DFT results

formula; symmetry; case; method; remark; result; experimental value
TiPd2Zn; I4/mmm; -; rev-vdW-DF2; doubtful: it includes the strain energy of another functional's geometry; formation enthalpy -0.62 eV/atom; -
orthorhombic PdAu; Pmma; -; PBEsol; without LO-TO splitting; highest optical phonon frequency at Γ 193 cm^-1; -
tetragonal YNiSi; P4/nmm; -; BEEF-vdW; -; electronic density of states near the Fermi level (within about 0.2 eV) 0.917 states/eV per atom; -
Ti4C2SnP; P-6m2; -; r2SCAN-L; -; electronic density of states near the Fermi level (within about 0.2 eV) 0.353 states/eV per atom; -
KScTeSe; P1; -; PBEsol; doubtful; CBM effective mass 0.64 m0; -
hexagonal AuRhO2; P6_3/mmc; -; PBEsol; -; θD from elastic constants 306.8 K; -
tetragonal Na2CuAsS4; I-42m; -; TASK; doubtful; harmonic average of the effective mass of holes over crystal directions 3.885 m0; -
tetragonal Ti3Pt2Si; P4/mmm; fixed Ti3Pt2Ga cell; HSE06; without LO-TO splitting; highest optical phonon frequency at Γ 333 cm^-1; -
trigonal Zr2SSeTe2; P3m1; -; LDA; -; formation enthalpy -1.20 eV/atom; -
rhombohedral In3ScO6; R-3; -; DSH; -; calculated direct gap Eg,dir 4.745 eV; -
tetragonal Fr2CaH4; I4/mmm; -; PBEsol; without LO-TO splitting; highest optical phonon frequency at Γ 1028 cm^-1; -
trigonal ScInAlN3; P3m1; -0.75% uniaxial strain parallel to [1-100]; PBEsol; -; "total energy per atom referenced to zero strain 0.690 meV per atom; uniaxial tensile stress (negative in compression) -2.573 GPa"; -
Ba3Sr; I4/mmm; -; PBEsol; -; average volume per atom 57.2 Å³ per atom; -
CaPdGe; P63/mmc; -; MACE-MPA-0 (machine-learned potential); -; formation enthalpy -0.72 eV/atom; -
zinc blende AlP; -; (111) in-plane biaxial strain of -0.8%; GFN1-xTB (tight binding); -; average volume per atom 21.3 Å³ per atom; -
AgCuCdSiSe4; I-4; -; SCAN0; -; average volume per atom 23.7 Å³ per atom; -
KYTe2; P-3m1; -; SCAN; -; calculated electronic band gap 1.72 eV; -
orthorhombic K3Na6AsP2; Immm; -; PET-OMat-S (machine-learned potential); -; bulk modulus K 21 GPa; -
YRhSe; F-43m; -; r2SCAN; -; average volume per atom 20.7 Å³ per atom; -
RbBe2F5; C2; +3% shear strain between [010] and [100]; PBEsol; -; static dielectric constant 5.2; -
monoclinic TaNbSi4; Cm; -; HSE06; doubtful: it includes the strain energy of another functional's geometry; formation enthalpy -0.09 eV/atom; -
rhombohedral InGa3BBi5; R3m; fixed InGa3BSb5 cell; PBEsol; -; electronic density of states near the Fermi level (within about 0.2 eV) 0.118 states/eV per atom; -
orthorhombic Rb2PdO2; Immm; -; PBEsol; -; "harmonic average of the effective mass of holes over crystal directions 1.621 m0; G_Hill 25.69 GPa; polycrystalline Young's modulus (Hill) 67.31 GPa; ν (Hill average) 0.310; polycrystalline longitudinal sound velocity 3.990 km s⁻¹"; -
TiAg4Al; Cmmm; -; EAM (force field); -; lowest zone-centre optic mode frequency (negative when imaginary) -42.75 cm^-1; -
PdSe2; Pa-3; -; SG4; without LO-TO splitting; highest optical phonon frequency at Γ 194 cm^-1; PdSe2 (orthorhombic puckered pentagonal layered, Pbca): highest zone-centre phonon = 271.5 cm⁻¹ (300 K, Raman)
tetradymite-type Bi2Te2Se; R-3m; -3% uniaxial strain along [1-100]; HSE06+D3(BJ); -; calculated electronic band gap 0.41 eV; unstrained Bi2Te2Se (R-3m): band gap = 0.29 eV (maximum of Bi2Te3-Bi2Se3 alloy series, near this composition)
rhombohedral Pb5Se4Te; R-3m; (0001) in-plane biaxial strain of +1%; HISS+SOC; -; "calculated direct gap Eg,dir 0.266 eV; total energy per atom referenced to zero strain 1.331 meV per atom; avg. in-plane stress (+ = tension) 0.730 GPa"; -
orthorhombic IrPdSi2; Pmc2_1; -; r2SCAN; -; room-temperature resistivity 37.3 μΩ cm; -
Mg2AlNO2; Cmc21; -; PBEsol; -; θD from elastic constants 683.4 K; -
trigonal Tl2Al2SeTe3; P3m1; -; optB86b-vdW; doubtful: it includes the strain energy of another functional's geometry; formation enthalpy -0.21 eV/atom; -
rhombohedral K2HfI6; R-3; -; vdW-DF; doubtful; harmonic average of the effective mass of holes over crystal directions 1.491 m0; -
monoclinic RbSbO2; C2/c; -; r2SCAN; -; θD from elastic constants 217.1 K; -